Calculated properties

H1 Li1 (space group R3m), -3% biaxial strain in the (0001) plane; rev-vdW-DF2; calculated band gap 3.37 eV
Al2 Ba1 Ca1 In2 Te8 (space group P422), -3% biaxial strain in the (001) plane, other dimensions held; DD-PBE0+SOC; calculated band gap 1.12 eV
Cd2 Pb1 Rb2 Se4 (space group C2/m), +3% uniaxial strain along [010], other dimensions held; DD-RSH-CAM; calculated band gap 2.42 eV
Al1 Cd1 Sb1 Se1 (space group R3m); HSE06; calculated band gap 1.25 eV
Al3 Cu1 Lu2 (space group Cm); HSE12s; calculated band gap 0.00 eV
Co1 Si1 Ti1 (space group P4/nmm); HSE06; calculated band gap 0.00 eV
Hf1 Se2 (space group R-3m), at 2 GPa; revPBE0; calculated band gap 1.54 eV; vs lab value: Hf1 Se2 (P-3m1): band gap 1.13 eV (n-type)
Hf5 Ni3 (space group P4/mmm); PBEsol; calculated band gap 0.00 eV
Al1 Nb1 O6 Sr2 (space group I4/m), -1.2% uniaxial strain along [110]; PBEsol; calculated band gap 3.08 eV
Hf1 O4 Sn1 (space group Cmmm), 1 + 1 superlattice; TASK; calculated band gap 3.92 eV
Cd1 Mg2 Te4 Zn1 (space group Cm); PBEsol; calculated band gap 1.39 eV
Cr3 S5 Se1 V1 (space group P1); HISS (remark: not the ground state); calculated band gap 1.61 eV
monoclinic Y2O3 (space group C2/m), +1.12% shear strain between [100] and [010]; DD-RSH-CAM; calculated band gap 7.04 eV; vs lab value: unstrained Y2O3 (bixbyite, Ia-3): band gap 5.5 eV
NaBeP (space group P63/mmc); HSE06; calculated band gap 2.17 eV
Ca1 K2 S4 Sn2 (space group C2/m), +3.6% biaxial strain in the (100) plane; r2SCAN; calculated band gap 1.34 eV
ordered Ge0.5Si0.5C (space group P-6m2), at 1.5 GPa; r²SCANh; calculated band gap 2.19 eV
KIrSe2 (space group R3m); M11; calculated band gap 6.25 eV
VTaP2 (space group P-3m1); r²SCAN+SOC; calculated band gap 0.00 eV
Ge2 Sr1 Te3 (space group P-3m1); M06-SX; calculated band gap 1.77 eV
Ba1 S3 (space group Aea2); HSE06; calculated band gap 2.19 eV; vs lab value: Ba1 S3 (P-421m): band gap 2.51 eV (nanostructure, diffuse reflectance)
GaBiTe2 (space group C2/m); GW (G0W0@HSE06); calculated band gap 0.36 eV
Bi2 I2 S1 Te1 (space group P3m1); HSE06+D3; calculated band gap 1.62 eV
ordered Si0.5Ge0.5O2 (space group Cc); rMGGAC; calculated band gap 5.86 eV
Al7 Mg1 Y2 (space group P-4m2); HISS; calculated band gap 0.00 eV